{"formula": "TiN", "sg": "Fm-3m", "case": "on the lattice of HfN", "observed": "unstrained TiN (rock-salt, Fm-3m): bulk modulus 318 GPa", "xc": "PBEsol", "bulk modulus B0 [GPa]": 111}
{"formula": "niobium tungsten molybdenum selenide NbW2MoSe8", "sg": "Pmm2, No. 25", "case": "(010) biaxial strain, ε = +0.75%", "xc": "r2SCAN+D3(BJ)", "maximum first-shell bond length around tungsten [angstrom]": 2.549, "strain perpendicular to the (010) plane [%]": -0.306}
{"formula": "B6N5P", "sg": "Cm, No. 8", "xc": "LDA", "mean atomic volume [Å^3/atom]": 10.6}
{"formula": "titanium cobalt silicide Ti2CoSi", "sg": "F-43m, No. 216", "case": "(001) biaxial strain, ε = -1%", "xc": "r2SCAN", "net magnetization [μB/atom]": 0.75}
{"formula": "rock-salt SrTe", "sg": "Fm-3m, No. 225", "case": "(111) biaxial strain, ε = -3.6%", "observed": "unstrained SrTe (Fm-3m): smallest direct gap 3.6 eV (optical spectroscopy)", "xc": "PBEsol", "computed band gap [eV]": 1.31}
{"formula": "Ru2B3C", "sg": "Pmn21, No. 31", "xc": "PW91", "remark": "doubtful: it includes the strain energy of another functional's geometry", "enthalpy of formation [eV/atom]": 0.04}
{"formula": "PdNi6Al", "sg": "P4/mmm", "xc": "PBE", "net magnetization [μB/atom]": 0.29}
{"formula": "CaSO4", "sg": "F-43m", "case": "-2% uniaxial strain along [111]", "xc": "PBEsol+D3(BJ)", "me* [m0]": 0.53}
{"formula": "ZrGeO4", "sg": "Cmmm, No. 65", "case": "uniaxial strain ∥ [100]: +1%", "xc": "PBE", "computed band gap [eV]": 1.41}
{"formula": "lithium lead titanium oxide Li2PbTiO4", "sg": "I-4m2, No. 119", "case": "4 GPa", "xc": "PBEsol", "mean atomic volume [Å^3/atom]": 11.9}
{"formula": "Zn3CdSnSiO8", "sg": "R3m, No. 160", "xc": "PBE", "remark": "doubtful", "harmonic mean of the directional hole effective masses [m0]": 2.138}
{"formula": "intermetallic Hf2AgCd", "sg": "P4mm, No. 99", "xc": "PW91", "remark": "without LO-TO splitting", "highest-frequency Γ mode without LO–TO splitting [1/cm]": 154}